Simulation summary

At the r²SCAN+D3 level, Na2SO3 (space group P-3) shows a calculated band gap of 5.41 eV. At the mBJ level, SbSBr (space group Pnma) (geometry optimized at the r²SCAN+rVV10 level) shows a calculated band gap of 2.24 eV. Experimentally, it has an optical gap of 2.22 eV (optical absorption). At the r2SCAN meta-GGA level, In₂CdS₄ (space group Fd-3m) shows a calculated band gap of 1.77 eV. In the lab, In2CdS4 (Fd-3m) shows a band gap of 2.3 eV (spinel). According to r²SCAN+D4, CuP2 (space group P21/c) has a calculated band gap of 0.99 eV. Experimentally, it has a band gap of 1.55 eV (optical absorption edge at room temperature). According to HSE06, corrected for spin-orbit coupling, HgF (space group I4/mmm) has a calculated band gap of 2.99 eV. At the HSE06 hybrid DFT level, CdI2-type VCl₂ (space group P-3m1) shows a calculated band gap of 4.34 eV. According to DFT (PBE), Mo₃Ni₂O₈ (space group P6₃mc) has a calculated band gap of 0.38 eV. As measured, it has a band gap of 1.7 eV (polar hexagonal A2Mo3O8 (kamiokite type), single crystal, optical transmittance). According to DD-RSH-CAM, In₄Te₃ (space group Pnnm) (geometry optimized at the r²SCAN+rVV10 level) (remark: without spin–orbit coupling, which may invert its bands) has a calculated band gap of 0.46 eV. In experiments on it, the band gap is 0.48 eV (In4Se3 type, orthorhombic, direct). According to rVV10, CdI2-type TiTe₂ has a calculated band gap of 0.00 eV. In experiments on it, the band gap is 0 eV (metallic, no gap). According to B3LYP, chalcopyrite GaAgS₂ has a calculated band gap of 2.33 eV. In the lab, it shows a band gap of 2.65 eV. According to DFT (PBE), MoSi2-type Al₂Os has a calculated band gap of 0.29 eV. According to r²SCAN-L, BiPS4 (space group Ibca) has a calculated band gap of 1.71 eV. According to r²SCAN0, Bi2I4O13 (space group P212121) (on the r2SCAN structure) has a calculated band gap of 5.47 eV. According to r²SCAN0, Ba3Gd2P4S16 (space group Pbcn) has a calculated band gap of 4.38 eV. According to CAM-B3LYP, Ga₂SrS₄ (space group Fddd) (geometry optimized with r2SCAN) has a calculated band gap of 6.75 eV. In experiments on it, the band gap is 4.4 eV (orthorhombic). At the LC-ωPBE level, chalcopyrite AlAgS₂ (space group I-42d) (geometry optimized with r2SCAN) shows a calculated band gap of 8.20 eV. In experiments on it, the band gap is 3.13 eV (single crystal, room-temperature gap).